Calculated properties

[HSE06] orthorhombic TiNiSi (space group Pnma): volume per atom = 13 Å³/atom; vs experiment: volume = 13.19 Å³/atom (diffraction)
[PET-OMat-S (machine-learned potential)] CaScCuSe3 (space group No. 11): Voigt–Reuss–Hill shear modulus = 28.64 GPa, isotropic Young's modulus in the Voigt–Reuss–Hill (VRH) scheme = 72.70 GPa, Poisson's ratio (Hill) = 0.269, longitudinal wave speed cL in a polycrystal = 4.360 km s⁻¹, S-wave velocity of the polycrystalline material = 2.450 km s⁻¹, θD from the mean sound velocity = 288.1 K
[LDA] Y3PSbAs (space group P4/mmm), 1 + 1 superlattice (remark: doubtful: it includes the strain energy of another functional's geometry): formation energy from the elements = -1.4 eV atom⁻¹
[PBEsol] USbTe (space group No. 129): mean density of states in a window of roughly ±0.4 eV centred on EF = 2.162 states/eV per atom, electron spin polarization in an energy window around EF = 86.38 %, maximum local spin moment = 2.280 μ_B; vs experiment: ordered moment = 1.93 μB (tetragonal P4/nmm, single crystal, for U, magnetization)
[PBEsol] VAg2 (space group No. 12): volume per atom = 16 Å³/atom
[PBEsol] Ag2AlFeCl6I2 (space group No. 1), m/n superlattice, m = 2, n = 2: net magnetization = 0.4 Bohr magnetons per atom
[PBEsol] TiGeO4 (space group No. 113), m/n superlattice, m = 2, n = 2: volume per atom = 10 Å³/atom
[PBEsol] CuAgP2N4 (space group No. 82), m/n superlattice, m = 1, n = 1: CBM effective mass = 0.43 m0
[LDA] YGaCO (space group No. 186): calculated E_gap = 1.6 eV
[PBEsol] In2Ag3Au3Sb2 (space group No. 25), m/n superlattice, m = 1, n = 1: volume per atom = 20 Å³/atom
[PBEsol] Co2PtAl3 (space group No. 123): mean density of states in a window of roughly ±0.4 eV centred on EF = 0.405 states/eV per atom, Voigt–Reuss–Hill shear modulus = 103.7 GPa, isotropic Young's modulus in the Voigt–Reuss–Hill (VRH) scheme = 264.8 GPa, elastic modulus C11 = 363.8 GPa, elastic modulus C12 = 82.76 GPa, elastic modulus C13 = 157.8 GPa
[PET-OMAD-S (machine-learned potential)] D03 TaW3: formation energy from the elements = -0.1 eV atom⁻¹
[HSE06] BaCaMg4Sb4 (space group No. 65), m/n superlattice, m = 1, n = 1: calculated E_gap = 0.6 eV
[r2SCAN+D4] AlAs (space group No. 136): volume per atom = 24 Å³/atom; vs experiment: AlAs (F-43m): volume = 22.67 Å³/atom (diffraction)
[PET-MAD-S 1.6 (machine-learned potential)] Cs2Al2BiAsH2 (space group No. 156), m/n superlattice, m = 1, n = 1: volume per atom = 27 Å³/atom
[HSE06+D3] GeP, 2D slab: cell length a = 3.617 Å, average nearest-neighbor distance ⟨dNN⟩ = 2.333 Å, thickness t measured between outermost atomic centres = 4.530 Å
[MACE-MPA-0 (machine-learned potential)] rock-salt InSb (space group Fm-3m): Voigt–Reuss–Hill shear modulus = 18.09 GPa, isotropic Young's modulus in the Voigt–Reuss–Hill (VRH) scheme = 47.98 GPa, elastic modulus C11 = 104.0 GPa, elastic modulus C12 = 16.93 GPa, elastic modulus C44 = 9.09 GPa, Poisson's ratio (Hill) = 0.326; vs experiment: InSb (F-43m): shear modulus = 23 GPa (isotropic average); InSb (sphalerite, F-43m): Poisson's ratio = 0.27; InSb (zincblende, F-43m): Young's modulus = 61.9 GPa (isotropic polycrystal average)
[r2SCAN] fluorite-type PtIn2: volume per atom = 22 Å³/atom; vs experiment: volume = 21.37 Å³/atom (diffraction)
[r2SCAN] GdIr3C (space group No. 221): maximum local spin moment = 6.783 μ_B
[PET-OMat-S (machine-learned potential)] B2 PdAl: K0 = 148 GPa
[r2SCAN+D4] Cu3AsSe2S2 (space group No. 35), m/n superlattice, m = 1, n = 1: mean density of states in a window of roughly ±0.4 eV centred on EF = 0.401 states/eV per atom
[mTASK] CsAuTe (space group Cmcm): direction-averaged hole mass mh (harmonic mean) = 0.907 m0
[PBEsol] CoRhPt4 (space group No. 65), m/n superlattice, m = 1, n = 1: formation energy from the elements = 0.0 eV atom⁻¹
[r2SCAN] La2Pd2Ga4SiGe (space group Pmn21), 2 + 2 superlattice (remark: doubtful: the cells may differ in a second way, such as a distortion that only some of them made, so their differences needn't come from the stated change): volume per atom = 19 Å³/atom
[OFR2] BaCa2Mg (space group No. 99): calculated E_gap = 0.0 eV
[LDA (VWN)] rock-salt InSe (space group Fm-3m): mean density of states in a window of roughly ±0.4 eV centred on EF = 0.462 states/eV per atom
[PBEsol] MoWB (space group No. 125), m/n superlattice, m = 2, n = 2: volume per atom = 12 Å³/atom
[HSE06] ordered Mg0.5Cd0.5Te (space group No. 187), m/n superlattice, m = 2, n = 2: calculated E_gap = 0.5 eV
[MS2] RbBrCl2 (space group R-3m): direction-averaged hole mass mh (harmonic mean) = 2.511 m0
[revTPSS] Zr2Co (space group No. 139) (remark: doubtful: it includes the strain energy of another functional's geometry): formation energy from the elements = -0.2 eV atom⁻¹; vs experiment: Zr2Co (I4/mcm): formation enthalpy = -79.3 kJ/mol (by direct synthesis calorimetry)
[HSE12] Fe3Pt4Ni (space group I4/mmm) (remark: doubtful: the cells may be in different spin or electronic states, so their differences needn't come from the stated change): net magnetization = 1.6 Bohr magnetons per atom
[HISS] ZrTaSiGe3 (space group No. 25), m/n superlattice, m = 2, n = 2: calculated E_gap = 0.0 eV